Computed values

* BaBeSi$_2$O$_6$ in Cc, monoclinic: hybrid DFT (HSE06) calculated band-gap energy 7.3 eV
* HfZrO4 in P21: hybrid DFT (HSE06) calculated band-gap energy 5.7 eV
* Li$_3$Sc$_2$Mg$_2$B$_2$ in P$\bar{6}$m2, hexagonal: DFT (r2SCAN) calculated band-gap energy 0.0 eV
* KCaLaWO$_6$ in F$\bar{4}$3m, cubic: hybrid DFT (HSE06) calculated band-gap energy 4.1 eV
* Eu2I3Cl in Pmc21: r2SCAN+rVV10 calculated band-gap energy 0.9 eV
* TlOCl (thallium oxychloride) in Pmmn, orthorhombic: DD-RSH-CAM with spin-orbit coupling calculated band-gap energy 2.8 eV
* Tl2MgHfS4 in C2/c: hybrid DFT (HSE06) calculated band-gap energy 1.2 eV
* Hg2MnTeO6 in R-3: hybrid DFT (HSE06) calculated band-gap energy 0.9 eV
* Mg$_3$BN$_3$ (magnesium boron nitride) in P6$_3$/m, hexagonal, start: r²SCAN: GW (G₀W₀@r2SCAN) calculated band-gap energy 3.7 eV
* Lu$_3$Zn$_3$Ge$_2$TaO$_{14}$ in P321, trigonal: hybrid DFT (HSE06) calculated band-gap energy 5.1 eV
* KGe$_2$N$_3$ in Cmc2$_1$, orthorhombic: DD-r2SCANH with spin-orbit coupling calculated band-gap energy 3.9 eV
* LaCoO$_3$ (lanthanum cobaltite) in P$\bar{1}$, triclinic: r2SCANh calculated band-gap energy 1.8 eV [expt.: LaCoO3 (rhombohedral distorted perovskite, R-3c): band gap = 0.6 eV]
* KHTeO$_4$ in C2/c, monoclinic: DFT (r2SCAN) calculated band-gap energy 3.2 eV
* Li$_{15}$Zn$_2$Si$_3$ in R$\bar{3}$m, rhombohedral: DFT (PBE) calculated band-gap energy 0.0 eV
* Ra$_2$InO$_3$Cl in P4/nmm, tetragonal: DFT (r2SCAN) calculated band-gap energy 2.3 eV
* RbCu2I2Br in Cmcm: hybrid DFT (HSE06) calculated band-gap energy 3.5 eV
* 1T-zirconium ditelluride in P$\bar{3}$m1, trigonal: r2SCAN+rVV10 calculated band-gap energy 0.0 eV
* cubic double perovskite barium magnesium tungstate: GW (G₀W₀@r2SCAN) calculated band-gap energy 4.8 eV
* BaZn$_2$F$_6$ in P6$_3$/mcm, hexagonal: DD-r2SCANH with spin-orbit coupling calculated band-gap energy 10.6 eV
* NaBeN in P6$_3$/mmc, hexagonal: hybrid DFT (HSE06) calculated band-gap energy 2.3 eV
* CaZn$_2$P$_2$ in P$\bar{3}$m1, trigonal: hybrid DFT (HSE06) calculated band-gap energy 1.5 eV
* bridgmanite (magnesium metasilicate) in Pnma, orthorhombic: hybrid DFT (HSE06) calculated band-gap energy 8.0 eV [expt.: MgSiO3 (enstatite, Pbca): band gap = 8.8 eV (300 K, normal-incidence specular reflectance)]
* Mo$_2$ReB$_2$ in P4/mbm, tetragonal: DFT (PBE) calculated band-gap energy 0.0 eV
* IrAsTe in P2$_1$3, cubic: hybrid DFT (HSE06) calculated band-gap energy 1.4 eV